Crystal & Symmetry & Theory & Result & experiment \\
\hline
Rb2SnI2Br2 & I4/mmm & HSE06 & calculated smallest direct gap 1.44 eV; calculated SOC-corrected band gap 1.25 eV; calculated direct gap E_g,dir with spin-orbit coupling included 1.25 eV & - \\
LaAgZnF6 & P42nm & HSE06 & calculated smallest direct gap 4.78 eV; calculated SOC-corrected band gap 4.59 eV & - \\
rubidium iron pyrophosphate (RbFeP₂O₇) & P2₁/c & HSE06 & calculated smallest direct gap 4.04 eV & - \\
Ca3Zr2O7 & Cmcm & GW (G0W0 from r2SCAN) & calculated smallest direct gap 5.77 eV; quasi-particle pole strength at the valence band top 0.76; quasi-particle pole strength at the conduction band bottom 0.82; calculated SOC-corrected band gap 5.76 eV; calculated direct gap E_g,dir with spin-orbit coupling included 5.76 eV & - \\
Rb₂Li₂ZrO₄ & C2/m & HSE06 & calculated smallest direct gap 5.28 eV; calculated SOC-corrected band gap 5.10 eV & - \\
CsRb₂Sb₂Br₉ & P-3m1 & HSE06 & calculated smallest direct gap 2.33 eV; calculated SOC-corrected band gap 2.18 eV; calculated direct gap E_g,dir with spin-orbit coupling included 2.22 eV & - \\
Zn3(AsO4)2·4H2O & P-1 & GW (G0W0 from r2SCAN) & calculated smallest direct gap 6.49 eV; quasi-particle pole strength at the valence band top 0.78; quasi-particle pole strength at the conduction band bottom 0.85; calculated SOC-corrected band gap 6.35 eV; calculated direct gap E_g,dir with spin-orbit coupling included 6.49 eV & - \\
CsNaPo & P4/nmm & HSE06 & calculated smallest direct gap 2.21 eV; calculated SOC-corrected band gap 1.38 eV; calculated direct gap E_g,dir with spin-orbit coupling included 1.49 eV & - \\
K₄Cr₂O₇ & C2 & HSE06 & calculated smallest direct gap 2.38 eV & - \\
ZnMnCl4 & P2/m & HSE06 & calculated smallest direct gap 4.70 eV & - \\
LiEuUF₈ & I-4 & HSE06 & calculated smallest direct gap 1.00 eV & - \\
BaRuSbO₆ & P312 & HSE06 & calculated smallest direct gap 2.57 eV & - \\
Ag₂ZnGeS₄ & Pmn2₁ & GW (G0W0 from r2SCAN) & calculated smallest direct gap 2.00 eV; quasi-particle pole strength at the valence band top 0.76; quasi-particle pole strength at the conduction band bottom 0.80; calculated SOC-corrected band gap 2.00 eV; calculated direct gap E_g,dir with spin-orbit coupling included 2.00 eV & Ag2ZnGeS4 (tetragonal, I-42m): band gap 2.5 eV \\
Sr₂Zn₃As₂O₂ & I4/mmm & HSE06 & calculated smallest direct gap 1.56 eV; calculated SOC-corrected band gap 1.40 eV & - \\
antimony selenide (Sb₂Se₃) & P2₁/m & GW (G0W0 from r2SCAN) & calculated smallest direct gap 0.85 eV; quasi-particle pole strength at the valence band top 0.74; quasi-particle pole strength at the conduction band bottom 0.76; calculated SOC-corrected band gap 0.52 eV; calculated direct gap E_g,dir with spin-orbit coupling included 0.74 eV & Sb2Se3 (Pnma): band gap 1.2 eV (300 K); Sb2Se3 (orthorhombic, Pnma): smallest direct gap 1.17 eV (298 K) \\
NiSc₂B₄O₁₀ & P2₁/c & HSE06 & calculated smallest direct gap 5.58 eV & - \\
Sr₂CeCrO₆ & P2₁/c & HSE06 & calculated smallest direct gap 2.53 eV & - \\
BiMnO(AsO₄) & P-1 & HSE06 & calculated smallest direct gap 3.62 eV; calculated SOC-corrected band gap 3.39 eV & - \\
CoTi2S4 & Fd-3m & HSE06 & calculated smallest direct gap 1.01 eV & - \\
B2 NaCl & Pm-3m & r2SCAN & calculated smallest direct gap 5.45 eV & NaCl (rock salt, Fm-3m): band gap 8.75 eV (mostly low-temperature values) \\
magnesium gallium selenide (MgGa₂Se₄) & I-42m & r2SCAN+rVV10 & calculated smallest direct gap 1.69 eV & MgGa2Se4 (defect chalcopyrite-like, tetragonal, I-4): band gap 2.96 eV (powder, 300 K, UV-Vis-NIR diffuse reflectance) \\
thallium(I) borohydride (TlBH₄) & F-43m & HSE06 & calculated smallest direct gap 4.89 eV; calculated SOC-corrected band gap 4.45 eV; calculated direct gap E_g,dir with spin-orbit coupling included 4.52 eV & - \\
IrNb₃(PO₄)₆ & R3 & HSE06 & calculated smallest direct gap 2.36 eV; calculated SOC-corrected band gap 1.91 eV; calculated direct gap E_g,dir with spin-orbit coupling included 1.91 eV & - \\
CsGaPu₂Cl₈ & P2/m & HSE06 & calculated smallest direct gap 3.17 eV & - \\
Rb₃CuO₃ & P-1 & HSE06 & calculated smallest direct gap 2.67 eV; calculated SOC-corrected band gap 2.67 eV & - \\
Li₃Ce₃PuS₈ & R-3m & HSE06 & calculated smallest direct gap 1.47 eV & - \\
CrTeI & P3m1 & r2SCAN+rVV10 & calculated smallest direct gap 1.22 eV; calculated SOC-corrected band gap 0.34 eV & - \\
Ra₂PtPuO₆ & Fm-3m & HSE06 & calculated smallest direct gap 2.78 eV & - \\
NaVTeO₅ & P2₁/c & HSE06 & calculated smallest direct gap 4.31 eV; calculated SOC-corrected band gap 4.30 eV; calculated direct gap E_g,dir with spin-orbit coupling included 4.30 eV & - \\
CuCdF₅ & P-1 & r2SCAN & calculated smallest direct gap 1.07 eV & - \\
Tl₂AgPaTe₄ & P2/m & HSE06 & calculated smallest direct gap 0.99 eV; calculated SOC-corrected band gap 0.69 eV; calculated direct gap E_g,dir with spin-orbit coupling included 0.81 eV & - \\
FrH₂AsO₄ & Fdd2 & HSE06 & calculated smallest direct gap 5.79 eV; calculated SOC-corrected band gap 5.77 eV; calculated direct gap E_g,dir with spin-orbit coupling included 5.77 eV & - \\